Calculated properties

crystal  symmetry  functional  result  experiment
rhombohedral CaHgO2  #166  HSE06 hybrid DFT  calculated Eg^dir 4.21 eV  -
monoclinic PbSnGe2S4  #6  HSE06 hybrid DFT  calculated Eg^dir 1.72 eV  -
antifluorite sodium sulphide  -  r2SCAN meta-GGA  calculated Eg^dir 3.09 eV  -
trigonal CeTh2O6  #164  HSE06 hybrid DFT  calculated Eg^dir 3.61 eV  -
spinel cadmium thioaluminate  #227  HSE06 hybrid DFT  calculated Eg^dir 3.54 eV  CdAl2S4 (tetragonal, I-4): band gap = 4.2 eV (approximate)
Y2CI2  P-3m1  HSE06 hybrid DFT  calculated Eg^dir 1.63 eV; calculated density 5.08 g/cc  -
β-sodium azide  -  HSE06+D3  calculated Eg^dir 5.89 eV; calculated density 1.91 g/cc; ΔE vs. competing phases -42 meV atom⁻¹  density = 1.846 g/cm³ (hexagonal, 293 K)
trigonal LiAsTeO6  #149  HSE06 hybrid DFT  calculated Eg^dir 4.95 eV  -
rhombohedral Ca2PI  #166  HSE06 hybrid DFT  calculated Eg^dir 2.73 eV  -
trigonal CaBiHgO3  #164  HSE06 hybrid DFT  calculated Eg^dir 0.62 eV  -
Mg2InNbO6  R3  r2SCAN+rVV10  calculated Eg^dir 3.96 eV  -
tetragonal LiBiZrF8  #82  PBE0  calculated Eg^dir 8.13 eV; calculated density 5.16 g/cc  -
rhombohedral ZnSc2Ga2O7  #160  r2SCAN meta-GGA  calculated Eg^dir 3.04 eV  -
MgTeO4  Cmmm  r2SCAN meta-GGA  calculated Eg^dir 1.65 eV  -
pseudowollastonite (calcium metasilicate)  #15  HSE06 hybrid DFT  calculated Eg^dir 6.54 eV  -
orthorhombic BaZn2O3  #71  HSE06 hybrid DFT  calculated Eg^dir 3.72 eV  -
rhombohedral La2LuScO6  #146  HSE06 hybrid DFT  calculated Eg^dir 6.00 eV  -
CdI2-type magnesium iodide  -  HSE06+D3  calculated Eg^dir 4.88 eV; calculated density 4.77 g/cc; ΔE vs. competing phases -705 meV atom⁻¹  density = 4.43 g/cm³ (observed density)
Cs2S  Pnma  HSE06 hybrid DFT  calculated Eg^dir 3.30 eV  -
tetragonal Tl3AlSe4  #121  HSE06 hybrid DFT  calculated Eg^dir 1.20 eV  -
trigonal Al2WO6  #162  HSE06 hybrid DFT  calculated Eg^dir 4.29 eV  -
Sr3GaP3  Cmce  HSE06 hybrid DFT  calculated Eg^dir 1.38 eV  -
rhombohedral ZnAlAsSe  #160  r2SCAN+rVV10  calculated Eg^dir 2.01 eV  -
NaBiW2O8  I-4  HSE06 hybrid DFT  calculated Eg^dir 4.70 eV  NaBiW2O8 (alloy, I41/a): band gap = 3.47 eV (optical absorption)
monoclinic CuHgIO6  #12  r2SCAN+rVV10  calculated Eg^dir 1.01 eV  -
monoclinic Ba5Ta2O10  #6  r2SCAN meta-GGA  calculated Eg^dir 3.42 eV  -
marcasite iron(II) disulfide  -  HSE06 hybrid DFT  calculated Eg^dir 2.91 eV  -
rhombohedral Na3AuS2  #167  HSE06 hybrid DFT  calculated Eg^dir 3.96 eV  -
hexagonal AcSBr  #186  r2SCAN meta-GGA  calculated Eg^dir 3.72 eV  -
cubic europium(II) oxide (EuO)  #225  HSE06 hybrid DFT  calculated Eg^dir 0.35 eV; calculated density 8.30 g/cc  band gap = 0.95 eV (extrapolated to 0 K, by optical absorption), density = 8.197 g/cm³
γ-lithium metaborate  -  HSE06 hybrid DFT  calculated Eg^dir 9.26 eV  LiBO2 (P21/c): optical gap = 7.56 eV (vacuum-UV transmission cutoff)
β-bismuth(III) arsenate  -  HSE06 hybrid DFT  calculated Eg^dir 4.58 eV  -